First-principles data

crystal & space group & case & functional & volume [Å³/atom] & observed \\
\hline
KAgBiCl6 (potassium silver bismuth chloride) & C2, no. 5 & - & r2SCAN+SOC & 31.4 & - \\
Al2CS & P-4m2, no. 115 & - & DFT-r2SCAN & 15.2 & - \\
TlCdBiCl6 (thallium cadmium bismuth chloride) & P312, no. 149 & - & PET-OMAD-S (machine-learned potential) & 31.3 & - \\
NbAu2 intermetallic & I4/mmm, no. 139 & - & DFT-r2SCAN & 17.5 & NbAu2 (P6/mmm): volume 16.69 Å³/atom (diffraction) \\
LiRbTeF6 & P312, no. 149 & - & HISS & 18.1 & - \\
Ba2Y2O5 (barium yttrium oxide) & C2/m, no. 12 & - & DFT-PBEsol & 16.9 & - \\
ScNaTe2 (scandium sodium telluride) & R3m, no. 160 & - & DFT-r2SCAN & 32.2 & - \\
TiNb2Al2 intermetallic & P4/mbm, no. 127 & - & MACE-MPA-0 (machine-learned potential) & 17.1 & - \\
Zr3Ga intermetallic & Pm-3m, no. 221 & - & DFT-r2SCAN & 20.5 & - \\
SnPb3S8 (tin lead sulfide) & R-3, no. 148 & - & PET-OMat-S (machine-learned potential) & 27.9 & - \\
Rb2AgIrCl6 (rubidium silver iridium chloride) & P-3m1, no. 164 & - & DFT-PBEsol & 27.8 & - \\
WNbSSe3 & P3m1, no. 156 & at 8 GPa & optB88-vdW & 18.8 & - \\
Ag5Sn intermetallic & P-62m, no. 189 & - & r2SCAN+rVV10 & 17.9 & - \\
K2SF6 & Fm-3m, no. 225 & - & DFT-HSE06 & 16.0 & - \\
Cd2Hg4Se5S & Cm & - & AM05 & 28.0 & - \\
SiSn & R-3m, no. 166 & uniaxial strain ∥ [0001]: -1% & MACE-MPA-0 (machine-learned potential) & 27.0 & - \\
TiRuCoGa & F-43m & - & DFT-r2SCAN & 13.0 & - \\
sphalerite-type CdSe & - & uniaxial strain ∥ [110]: -3% & N12 & 28.2 & unstrained CdSe (P63mc): volume 28.05 Å³/atom (diffraction) \\
Pt4Pd3In intermetallic & I4/mmm, no. 139 & - & DFT-PBEsol & 15.3 & - \\
MgO (magnesium oxide) & - & - & r2SCAN+D4 & 9.1 & volume 9.34 Å³/atom (296 K, diffraction) \\
Cs2Pd2PtSe4 (cesium palladium platinum selenide) & Fmmm, no. 69 & (010) biaxial strain, ε = -1.5% & DFT-r2SCAN & 29.1 & - \\
In4SeS3 & Cm, no. 8 & (100) biaxial strain, ε = +0.5% & HSE06+D3(BJ) & 26.4 & - \\
ZnScRbBr3Cl3 & P1, no. 1 & - & SevenNet-l3i5+D3(BJ) (machine-learned potential) & 30.6 & - \\
W4Se5STe2 & P1, no. 1 & - & rVV10 & 22.4 & - \\